First-principles data

When AlNbO4 (#216) is calculated with DFT (r2SCAN), the lowest optical phonon at the zone centre (negative if imaginary) is 43.05 cm⁻¹, the mean electronic relative permittivity is 2.224, the long-wavelength refractive index (mean over directions) is 1.491 and the birefringence (extraordinary less ordinary index) is 0.000.
When β-MoB (Cmcm) is calculated with hybrid DFT (HSE06), the density of states within about 0.2 eV of the Fermi level is 0.341 states/eV per atom and the mean Fermi velocity is 7.471 10⁵ m/s.
When Hf2VPd2 (#139) is calculated with BLYP, the density of states within about 0.4 eV of the Fermi level is 0.778 states/eV per atom, the spin polarisation near the Fermi level is -11.76 % and the largest spin moment on one atom is 1.839 μB.
When Ba3HfSnPbO9 (#156) is calculated with DFT-PBEsol, the formation energy is -2.51 eV/atom.
We ran OFR2 on Hf5ZrRh4Cu2 (#139) and found that its formation energy is -0.60 eV/atom.
When SiS2 (Ibam) is calculated with hybrid DFT (HSE06), the density is 2.038 g/cm³, the mean distance to the nearest neighbour is 2.120 Å, the lattice constant a is 6.022 Å, the lattice constant b is 13.38 Å, the lattice constant c is 11.19 Å and the mean distance from the S site to its 2 nearest neighbours is 2.137 Å. Measurements on SiS2 (orthorhombic, Ibam) find a density of 2.04 g/cm³.
When Li2PtSn (#216) is calculated with DFT (r2SCAN) (remark: doubtful: two programs disagree under PBEsol), the resistivity at 300 K is 9.1 μΩ cm.
We ran DFT-PBEsol on Cu2CdTiS2Se2 (Fmm2) and found that its lowest optical phonon at the zone centre (negative if imaginary) is 49.42 cm⁻¹.
We ran AM05 on La6IrO12 (#148) (+2.4% uniaxial strain along [0001]) and found that its largest spin moment on one atom is 1.523 μB.
When Sb2SSe2 (#12) is calculated with SCAN0, the calculated band gap is 0.82 eV. Experiment gives Sb2SSe2 (alloy, Pnma) a band gap of 1.25 eV (nanostructure, optical absorption).
We ran DFT (r2SCAN) on BaMgC2O6 (#148) and found that its formation energy is -2.35 eV/atom. In the lab, BaMgC2O6 (R-3c) shows a formation enthalpy of -2351 kJ/mol (298.15 K, temperature dependence of the solubility product).
When H3F2 (#1) (at 3 GPa) is calculated with rSCAN, the calculated band gap is 9.39 eV.